MACE-MPA-0 (machine-learned potential) run on (100)-oriented orthorhombic ordered AlP0.5As0.5 surface (Pmn2_1, No. 31), 3.9 Å thick film finished: surface energy σ = 0.7 J m⁻²
PBE+D3(BJ) run on trigonal ordered AlTe0.25Se0.5S0.25 (P3m1, No. 156), neutral vacant Se site (site 1 of 2), 32-atom cell, chemical potentials of the pure elements finished: formation enthalpy = 3.5 eV
LDA run on orthorhombic NiFeB2 (Pmn2_1, No. 31) finished: unit-cell parameter a = 3.053 Å, cell parameter along the b axis = 5.053 Å, c = 3.903 Å, theoretical density = 7.511 g/cm^3, average nearest-neighbour interatomic distance = 1.946 Å, shortest interatomic distance = 1.841 Å
PBE run on (010)-oriented monoclinic GaIn2As3 surface (Cc, No. 9), 19.0 Å thick film finished: ionisation energy = 4.8 eV
HSE06@PBE run on Cd2SSe (P3m1), (11-20) surface, 6.3 Å film finished: ionisation energy = 6.5 eV
WC run on (110)-oriented tetragonal NiCo4Fe5 surface (P4/mmm, No. 123), 4.0 Å thick film (remark: doubtful: it includes the strain energy of another functional's geometry) finished: surface energy σ = 2.8 J m⁻²
LDA run on In2Ga3AlSb6 (P3m1), neutral In vacancy (site 2 of 2), 36-atom cell finished: mean radial shift ⟨Δr⟩ of the defect's first neighbours (negative if inward) = -0.485 Å, maximum host-atom displacement Δr_max = 0.515 Å
PBEsol run on orthorhombic ordered Mg0.75Zn0.25O (Cmmm, No. 65), neutral vacant O site (next to 4 Mg and 2 Zn), biaxial ε_∥ = -1% in (001) ({110} in cubic indices), 32 atoms/cell, μ_i from the pure elements finished: formation enthalpy = 5.7 eV
PBEsol run on (11-20)-oriented w-boron nitride surface, 12.7 Å thick film finished: surface energy σ = 2.6 J m⁻²
PBEsol run on alpha-gallium oxide (R-3c, No. 167) finished: volume per atom = 10 A^3/atom; vs experimental value: Ga2O3 (C2/m): volume = 10.44 Å³/atom (273 K, diffraction)
PBEsol+D3(BJ) run on 4H-zinc sulfide (P6_3mc, No. 186), Au at the Zn position (site 1 of 2), 1/16 substitution (remark: doubtful: it includes the strain energy of another functional's geometry) finished: substitutional energy = 2.7 eV
PBE run on monoclinic InScSi2O7 (C2, No. 5), neutral interstitial In, 33-atom simulation cell finished: total spin moment m_s of the cell = 1 μ_B, maximum local spin moment = 0.170 μ_B